Calculated properties

1. Zr3C2O (C2/m), (010) surface, 4.9 Å film: DFT (r2SCAN) surface energy 2.5 J m-2
2. Ca3Mn2CoRu3P6 (F222): SOGGA11 (remark: doubtful: it includes the strain energy of another functional's geometry) excess enthalpy over a mechanical mixture of I-4m2 CaMnRuP2 and I-4m2 CaCoRuP2 -15.21 meV atom⁻¹
3. Hf2ZrN2 (R3m), carbon atom occupying a nitrogen lattice site (site 1 of 2), 1 in 14: vdW-DF2 DOS within ~0.4 eV of EF 0.613 states/eV per atom
4. Heusler Co2FeSi, iridium atom occupying a cobalt lattice site, 1 in 16: DFT (r2SCAN) DOS within ~0.4 eV of EF 0.386 states/eV per atom, spin polarization ratio near the Fermi energy -26.85 %, total spin magnetic moment of the cell 47.54 μ_B, maximum site-projected spin moment 3.157 μ_B
5. CoSBr (C2/m), 2D sheet, 1 layer: vdW-DF3-opt2 EA 5.0 eV
6. PtSnSe (Pca2_1): PET-OMat-S (machine-learned potential) (remark: without LO-TO splitting) top zone-centre optical mode 195 cm⁻¹
7. MgLa3Al(001) surface (Cmcm), 10.9 Å film: hybrid DFT (HSE06) DOS within ~0.2 eV of EF 0.761 states/eV per atom
8. Cd5ZnS6 (R3), neutral sulfur vacancy (site 1 of 4), 24-atom cell, from the pure elements: DFT (PBEsol) E_form 2.5 eV
9. Y5SnSe4 (I4/m): hybrid DFT (HSE06) calculated band gap 0.0 eV
10. AuAl (P-31m), thallium atom occupying an aluminum lattice site, 1 in 18: DFT (r2SCAN) DOS within ~0.4 eV of EF 0.201 states/eV per atom
11. Sr3Nb4O12 (Im-3), neutral strontium vacancy, 38-atom cell, from the pure elements: OFR2 (remark: doubtful: it includes the strain energy of another functional's geometry) E_form 3.8 eV
12. NpCuPO(100) surface (P4/nmm), 5.6 Å film: DFT (PBEsol) surface energy 1.7 J m-2
13. Ni2Si (P-62m): DFT (r2SCAN) DOS within ~0.4 eV of EF 0.415 states/eV per atom
14. MoMnAs(110) surface (F-43m), 5.9 Å film: r²SCAN+rVV10 (remark: doubtful: it includes the strain energy of another functional's geometry) surface energy 2.1 J m-2
15. PbGeI4 (C2/m), 2D sheet, 2 layers: DFT-LDA electron effective mass m* 0.23 m0
16. L12 Pd3Sn (Pm-3m), iron atom occupying a palladium lattice site, 1 in 24: DFT (PBEsol) (remark: doubtful: the moment doesn't fit the electron count, so bands are partly filled on this k-mesh) total spin magnetic moment of the cell 3.111 μ_B, maximum site-projected spin moment 2.968 μ_B
17. AuSiAs (P1), phosphorus atom occupying a silicon lattice site (site 2 of 2), 1 in 12: mBEEF (remark: doubtful: it includes the strain energy of another functional's geometry) substitution energy E_sub 0.3 eV
18. Ta2Ti3Nb4 (Fmmm): DFT (r2SCAN) calculated band gap 0.0 eV
19. InAlGaSe3 (Cm): PET-OMAD-S+D3(BJ) (machine-learned potential) atomic volume 24 Å^3/atom
20. Au3In5Sn, film, in (010) orientation,, about 14 Å thick ({110} on the underlying cubic axes): DFT-LDA DOS within ~0.2 eV of EF 0.388 states/eV per atom
21. Mg5HfAg4(110) surface (P4/mmm), 8.9 Å film: r²SCAN+SOC calculated band gap 0.0 eV
22. Rb2ZrCl4Br2 (I4/m), hafnium atom occupying a zirconium lattice site, 1 in 4: evGW@r²SCAN calculated max. energy gap near EF 6.769 eV, calculated E_gap (HOMO-LUMO) 6.769 eV [experimental value: undoped Rb2ZrCl4Br2 (alloy, Fm-3m): optical gap 3.78 eV (optical band gap)]
23. GaAl3Sb4 (Amm2), As substituting for Sb (next to 4 Al), 1 in 16: GAM (remark: doubtful: it includes the strain energy of another functional's geometry) substitution energy E_sub -0.2 eV
24. TiWN2 (P3m1), neutral titanium vacancy (site 2 of 2), 32-atom cell: DFT (r2SCAN) mean outward NN displacement Δr around the defect 0.043 Å, largest displacement magnitude among host-lattice atoms 0.317 Å